DFT results

At the rMS-RPBEl level, W3Zr3Ge2Si (space group P-62m) shows a density of states N(E) averaged over approximately E_F ± 0.2 eV of 0.986 states/eV per atom. According to DFT-PBEsol, niobium diboride (space group R-3m) has a density of states N(E) averaged over approximately E_F ± 0.2 eV of 0.535 states/eV per atom, a mean Fermi velocity ⟨v_F⟩ of 4.660 10⁵ m/s, a G_Hill of 142.1 GPa, an aggregate Young's modulus Y (VRH) of 356.9 GPa, a C11 of 368.5 GPa and a C12 of 187.3 GPa. Measurements on NbB2 (P6/mmm) find a Young's modulus of 637.43 GPa (293 K). At the DFT-HSE06 level, AlZnAuTi (space group Pmmm) shows a density of states N(E) averaged over approximately E_F ± 0.2 eV of 0.422 states/eV per atom and a mean Fermi velocity ⟨v_F⟩ of 5.688 10⁵ m/s. At the PBEsol+SOC level, AuMnO2 (space group C2/m) (remark: not the ground state) shows a density of states N(E) averaged over approximately E_F ± 0.2 eV of 0.152 states/eV per atom, a maximum atom-resolved spin moment of 3.632 Bohr magnetons and a magnitude of the largest atomic orbital magnetic moment of 0.007 Bohr magnetons. At the DFT-r2SCAN level, half-Heusler PtMgSb (space group F-43m) ((110)-plane biaxial strain: +1%, cell clamped out of plane) shows a density of states N(E) averaged over approximately E_F ± 0.2 eV of 0.400 states/eV per atom, a mean Fermi velocity ⟨v_F⟩ of 8.300 10⁵ m/s, an E(ε) − E(0) of 2.970 meV atom⁻¹ and a mean biaxial stress (tension positive) of 2.228 GPa. According to r2SCAN+SOC, AlTa (space group P213) has a density of states N(E) averaged over approximately E_F ± 0.2 eV of 0.727 states/eV per atom. At the DFT-PBEsol level, TlCr2 (space group I4/mmm) shows a density of states N(E) averaged over approximately E_F ± 0.2 eV of 0.929 states/eV per atom, a mean Fermi velocity ⟨v_F⟩ of 2.953 10⁵ m/s, a G_Hill of 70.54 GPa, an aggregate Young's modulus Y (VRH) of 185.7 GPa, a C11 of 292.4 GPa and a C12 of 104.1 GPa. At the optB88-vdW level, MoAlGe (space group P3212) (on the lattice of MoSiGe) shows a density of states N(E) averaged over approximately E_F ± 0.2 eV of 0.601 states/eV per atom. At the optB88-vdW level, Sn2Cd3SeTe4 (space group I4mm) shows a density of states N(E) averaged over approximately E_F ± 0.2 eV of 0.208 states/eV per atom. According to DFT-r2SCAN, alpha-cobalt (space group P63/mmc) (sheared by +1.5% between the [1-100] and [0001] axes) has a density of states N(E) averaged over approximately E_F ± 0.2 eV of 0.777 states/eV per atom, a mean Fermi velocity ⟨v_F⟩ of 3.603 10⁵ m/s, a spin polarisation of the electronic states near the Fermi level of -68.07 %, a maximum atom-resolved spin moment of 1.822 Bohr magnetons, an E(ε) − E(0) of 0.601 meV atom⁻¹ and a shearing stress of 1.282 GPa. When unstrained Co (P63/mmc) is measured, the ordered moment is 1.71 μB (powder, for Co). According to optB88-vdW, Ni2PtFe3 (space group Cmmm) has a density of states N(E) averaged over approximately E_F ± 0.2 eV of 0.601 states/eV per atom, a spin polarisation of the electronic states near the Fermi level of -41.51 % and a maximum atom-resolved spin moment of 2.680 Bohr magnetons. At the TM level, MoNbZrP3 (space group R3) (lattice fixed to that of TaNbMoP3) shows a density of states N(E) averaged over approximately E_F ± 0.2 eV of 0.173 states/eV per atom. According to DFT-HSE06, TiRh2Al3 (space group P4/mmm) (+0.75% biaxial strain in the (001) plane) has a density of states N(E) averaged over approximately E_F ± 0.2 eV of 0.288 states/eV per atom, an E(ε) − E(0) of 1.396 meV atom⁻¹ and a mean biaxial stress (tension positive) of 2.147 GPa. At the SCAN+rVV10 level, Al3Cu2AgZr2Sc (space group Amm2) shows a density of states N(E) averaged over approximately E_F ± 0.2 eV of 0.482 states/eV per atom. According to DFT-HSE06, Ag3Pt4 (space group I4/mmm) has a density of states N(E) averaged over approximately E_F ± 0.2 eV of 0.509 states/eV per atom. According to WC, MnCr2 (space group Cmcm) ((010)-plane biaxial strain: +1.6%, cell clamped out of plane) has a density of states N(E) averaged over approximately E_F ± 0.2 eV of 1.280 states/eV per atom. According to r2SCAN+SOC, SiGe4C (space group P3m1) (+2.25% strain along the [1-100] axis, no transverse cell relaxation) has a density of states N(E) averaged over approximately E_F ± 0.2 eV of 0.072 states/eV per atom, an E(ε) − E(0) of 4.660 meV atom⁻¹ and a uniaxial stress (tension positive) of 3.505 GPa. At the DFT-r2SCAN level, Sc4Sb3Se (space group Pm-3m) shows a density of states N(E) averaged over approximately E_F ± 0.2 eV of 0.291 states/eV per atom, a G_Hill of 44.98 GPa, an aggregate Young's modulus Y (VRH) of 112.1 GPa, a C11 of 167.5 GPa, a C12 of 26.67 GPa and a C44 of 33.06 GPa. According to AM05, InPdHf (space group Cmcm) has a density of states N(E) averaged over approximately E_F ± 0.2 eV of 0.584 states/eV per atom. According to DFT-HSE06, Lu3RhNi2 (space group P4/mmm) has a density of states N(E) averaged over approximately E_F ± 0.2 eV of 0.433 states/eV per atom. At the MS1 level, IrV2Ti (space group F-43m) shows a density of states N(E) averaged over approximately E_F ± 0.2 eV of 0.761 states/eV per atom and a mean Fermi velocity ⟨v_F⟩ of 3.767 10⁵ m/s. According to r2SCAN+SOC, Ag3Rh3Mo2 (space group Amm2) has a density of states N(E) averaged over approximately E_F ± 0.2 eV of 0.878 states/eV per atom. At the DFT-PBEsol level, ZnBaSi3 (space group I4mm) (lattice fixed to that of BaZnAl3) shows a density of states N(E) averaged over approximately E_F ± 0.2 eV of 0.444 states/eV per atom, a directionally averaged bare plasma frequency of 5.646 eV, an ω_p (basal plane) of 6.718 eV, a direction-averaged ρλ of 13.32 10⁻¹⁶ Ω m² and an in-plane ρ_0 × λ (⊥ c) of 9.695 10⁻¹⁶ Ω m². According to HISS+SOC, CuPdSc (space group I4mm) has a density of states N(E) averaged over approximately E_F ± 0.2 eV of 0.463 states/eV per atom and a mean Fermi velocity ⟨v_F⟩ of 5.446 10⁵ m/s.